When Li3UO4 [I4/mmm] is calculated with PBEsol, the lattice constant a is 4.436 Å, the lattice constant c is 8.381 Å, the density is 6.501 g/cm³ and the mean distance to the nearest neighbour is 2.073 Å.
We ran r2SCAN on RuRh [P-3m1] (+1% uniaxial strain along [11-20]) and found that its lattice constant a is 2.709 Å, its lattice constant c is 17.19 Å, its density is 12.32 g/cm³, its mean distance to the nearest neighbour is 2.640 Å, its shortest distance from Ru to its first shell of neighbours is 2.619 Å and its longest distance from Ru to its first shell of neighbours is 2.735 Å.
We ran r2SCAN on HfTi3O8 [Cm] (-2% biaxial strain in the (001) plane) and found that its lattice constant a is 10.33 Å, its lattice constant b is 3.769 Å, its lattice constant c is 7.740 Å, its density is 5.265 g/cm³, its mean distance to the nearest neighbour is 1.930 Å and its shortest distance from O to its first shell of neighbours is 1.909 Å.
When Ba2SrTi3O9 [Pm] is calculated with PBEsol, the lattice constant a is 3.968 Å, the lattice constant b is 3.936 Å, the lattice constant c is 11.90 Å, the density is 5.807 g/cm³, the mean distance to the nearest neighbour is 2.068 Å and the β of the conventional cell is 90.14 °.
We ran r2SCAN on AgCuHgGeSe4 [Ama2] (+1.2% uniaxial strain along [100]) and found that its lattice constant a is 8.749 Å, its lattice constant b is 8.260 Å, its lattice constant c is 11.14 Å, its density is 6.274 g/cm³, its mean distance to the nearest neighbour is 2.446 Å and its shortest distance from Hg to its first shell of neighbours is 2.576 Å.
When Ta2Te3 [C2/m] (-1% uniaxial strain along [010]) is calculated with r²SCAN+D3(BJ), the lattice constant a is 14.65 Å, the lattice constant b is 3.481 Å, the lattice constant c is 12.25 Å, the density is 9.455 g/cm³, the mean distance to the nearest neighbour is 2.800 Å and the shortest distance from Te to its first shell of neighbours is 2.780 Å. Experiment gives Ta2Te3 (C2/m) b = 3.5, c = 12.237 Å (powder, Guinier X-ray diffraction, on the paper's own axes).
When La4Bi3Te [P2/c] (-0.5% biaxial strain in the (100) plane) is calculated with r2SCAN, the lattice constant a is 8.137 Å, the lattice constant b is 9.319 Å, the lattice constant c is 8.070 Å, the density is 7.535 g/cm³, the mean distance to the nearest neighbour is 3.290 Å and the shortest distance from Bi to its first shell of neighbours is 3.278 Å.
When Al4B2N2As3P [P1] (at 10 GPa) is calculated with HSE06, the lattice constant a is 5.823 Å, the lattice constant b is 5.900 Å, the lattice constant c is 5.900 Å, the density is 4.144 g/cm³, the mean distance to the nearest neighbour is 1.831 Å and the shortest distance from B to its first shell of neighbours is 1.523 Å.
We ran r2SCAN on In3Al2B3P8 [P222] (+2% biaxial strain in the (010) plane) and found that its lattice constant a is 5.322 Å, its lattice constant b is 5.161 Å, its lattice constant c is 11.02 Å, its density is 3.723 g/cm³, its mean distance to the nearest neighbour is 2.193 Å and its shortest distance from P to its first shell of neighbours is 2.026 Å.
We ran r2SCAN on Ti3MoAl2 [Cmmm] (-3% biaxial strain in the (100) plane) and found that its lattice constant a is 4.611 Å, its lattice constant b is 13.17 Å, its lattice constant c is 6.052 Å, its density is 5.304 g/cm³, its mean distance to the nearest neighbour is 2.641 Å and its shortest distance from Mo to its first shell of neighbours is 2.614 Å.
We ran PBEsol on Zr3Pt3Al2Ga [Amm2] and found that its lattice constant a is 3.604 Å, its lattice constant b is 12.21 Å, its lattice constant c is 7.109 Å, its density is 10.43 g/cm³ and its mean distance to the nearest neighbour is 2.664 Å.
When Hf2TaMoGe2 [Pmc21] is calculated with r2SCAN, the lattice constant a is 3.564 Å, the lattice constant b is 8.435 Å, the lattice constant c is 6.988 Å, the density is 12.32 g/cm³ and the mean distance to the nearest neighbour is 2.647 Å.
When Sc2InO [R-3m] (at 1.5 GPa) is calculated with r2SCAN, the lattice constant a is 3.268 Å, the lattice constant c is 21.56 Å, the density is 5.512 g/cm³, the mean distance to the nearest neighbour is 2.438 Å, the shortest distance from Sc to its first shell of neighbours is 2.232 Å and the longest distance from Sc to its first shell of neighbours is 2.232 Å.
We ran PBEsol on FeNiGa2 [P4/mmm] and found that its lattice constant a is 4.001 Å, its lattice constant c is 2.911 Å, its density is 9.050 g/cm³ and its mean distance to the nearest neighbour is 2.474 Å.
We ran r2SCAN on Cd2Zn5Te7 [R3m] and found that its lattice constant a is 4.403 Å, its lattice constant c is 76.04 Å, its density is 5.639 g/cm³, its mean distance to the nearest neighbour is 2.669 Å, its shortest distance from Te to its first shell of neighbours is 2.641 Å and its longest distance from Te to its first shell of neighbours is 2.821 Å.
We ran HSE06 on MgCN2 [R-3m] (-2% uniaxial strain along [0001]) and found that its lattice constant a is 3.297 Å, its lattice constant c is 13.81 Å, its density is 2.466 g/cm³, its mean distance to the nearest neighbour is 1.460 Å, its shortest distance from N to its first shell of neighbours is 1.216 Å and its longest distance from N to its first shell of neighbours is 1.216 Å. Experimentally, unstrained MgCN2 (R-3m) has a = 3.273, c = 14.128 Å (powder X-ray diffraction).
We ran r2SCAN on HfMnC [P-62m] and found that its lattice constant a is 6.108 Å, its lattice constant c is 3.081 Å, its density is 12.28 g/cm³, its mean distance to the nearest neighbour is 2.276 Å, its shortest distance from Mn to its first shell of neighbours is 2.125 Å and its longest distance from Mn to its first shell of neighbours is 2.659 Å.
When Nb3Mo13 [Amm2] is calculated with r2SCAN, the lattice constant a is 8.964 Å, the lattice constant b is 6.357 Å, the lattice constant c is 9.000 Å, the density is 9.882 g/cm³, the mean distance to the nearest neighbour is 2.735 Å and the shortest distance from Nb to its first shell of neighbours is 2.747 Å.
When Co5Pt2Pd [R3m] (spins ferromagnetic) is calculated with PBEsol, the lattice constant a is 2.624 Å, the lattice constant c is 49.91 Å, the density is 13.25 g/cm³ and the mean distance to the nearest neighbour is 2.504 Å.
When TaP [I41md] is calculated with r2SCAN, the lattice constant a is 3.322 Å, the lattice constant c is 11.42 Å, the density is 11.16 g/cm³, the mean distance to the nearest neighbour is 2.527 Å, the shortest distance from P to its first shell of neighbours is 2.527 Å and the longest distance from P to its first shell of neighbours is 2.535 Å. Measurements on it find a = 3.32, c = 11.34 Å (body-centred tetragonal, non-centrosymmetric, single crystal, 300 K, x-ray diffraction) and a density of 11.15 g/cm³ (tetragonal, theoretical density).
We ran HSE06+D3 on La2SnBr2 [R-3m] (+1% biaxial strain in the (0001) plane) and found that its lattice constant a is 4.593 Å, its lattice constant c is 30.10 Å, its density is 5.040 g/cm³, its mean distance to the nearest neighbour is 3.138 Å, its shortest distance from La to its first shell of neighbours is 3.120 Å and its longest distance from La to its first shell of neighbours is 3.209 Å.
We ran HSE06+D3 on tetragonal CHN [I4mm] (at 1 GPa) and found that its lattice constant a is 4.187 Å, its lattice constant c is 4.218 Å, its density is 1.214 g/cm³, its mean distance to the nearest neighbour is 1.105 Å, its shortest distance from C to its first shell of neighbours is 1.083 Å and its longest distance from C to its first shell of neighbours is 1.149 Å. Experiment gives CHN (phase I (tetragonal, high-temperature), I4mm) at ambient pressure a = 4.63, c = 4.34 Å (diffraction).
When TiPt8 [I4/mmm] is calculated with r2SCAN, the lattice constant a is 8.358 Å, the lattice constant c is 3.916 Å, the density is 19.53 g/cm³ and the mean distance to the nearest neighbour is 2.729 Å. When it is measured, a = 8.312, c = 3.897 Å (diffraction).
When C2H7ClN4O5 [P21/c] (at 6 GPa) is calculated with r²SCAN+D3(BJ), the lattice constant a is 7.731 Å, the lattice constant b is 8.687 Å, the lattice constant c is 9.157 Å, the density is 2.275 g/cm³, the mean distance to the nearest neighbour is 1.164 Å and the shortest distance from H to its first shell of neighbours is 1.006 Å.
When Mn7CuN2 [P4/mmm] is calculated with r2SCAN, the lattice constant a is 3.950 Å, the lattice constant c is 7.983 Å, the density is 6.348 g/cm³ and the mean distance to the nearest neighbour is 2.140 Å.
We ran r2SCAN on NiBiNO [P4/nmm] (at 6 GPa) and found that its lattice constant a is 3.714 Å, its lattice constant c is 7.427 Å, its density is 9.651 g/cm³, its mean distance to the nearest neighbour is 2.114 Å, its shortest distance from Bi to its first shell of neighbours is 2.276 Å and its longest distance from Bi to its first shell of neighbours is 2.276 Å.
When Yb3Ag2HgGe3 [Amm2] is calculated with r2SCAN, the lattice constant a is 4.270 Å, the lattice constant b is 12.34 Å, the lattice constant c is 7.206 Å, the density is 10.09 g/cm³ and the mean distance to the nearest neighbour is 2.814 Å.
We ran r2SCAN on Hf3CoNi2Si3 [P3m1] (+1.5% uniaxial strain along [0001]) and found that its lattice constant a is 3.919 Å, its lattice constant c is 10.97 Å, its density is 9.057 g/cm³, its mean distance to the nearest neighbour is 2.436 Å, its shortest distance from Ni to its first shell of neighbours is 2.397 Å and its longest distance from Ni to its first shell of neighbours is 3.248 Å.
When Sb4Se3 [R-3m] is calculated with r²SCAN+D3(BJ), the lattice constant a is 4.117 Å, the lattice constant c is 80.85 Å, the density is 6.078 g/cm³ and the mean distance to the nearest neighbour is 2.851 Å.
We ran r2SCAN on NbCo2NiSi5 [P3m1] (+1% uniaxial strain along [1-100]) and found that its lattice constant a is 3.854 Å, its lattice constant c is 9.501 Å, its density is 5.606 g/cm³, its mean distance to the nearest neighbour is 2.316 Å, its shortest distance from Si to its first shell of neighbours is 2.274 Å and its longest distance from Si to its first shell of neighbours is 2.798 Å.
We ran r²SCAN+D3(BJ) on ordered VS0.8Se1.2 [P3m1] (-3.6% uniaxial strain along [1-100]) and found that its lattice constant a is 3.183 Å, its lattice constant c is 30.45 Å, its density is 5.214 g/cm³, its mean distance to the nearest neighbour is 2.370 Å, its shortest distance from Se to its first shell of neighbours is 2.430 Å and its longest distance from Se to its first shell of neighbours is 2.477 Å.
We ran PBEsol on Ti4CoCu8Al3 [P4/mmm] (+0.8% biaxial strain in the (001) plane) and found that its lattice constant a is 2.897 Å, its lattice constant c is 25.10 Å, its density is 6.618 g/cm³, its mean distance to the nearest neighbour is 2.542 Å, its shortest distance from Ti to its first shell of neighbours is 2.612 Å and its longest distance from Ti to its first shell of neighbours is 3.208 Å.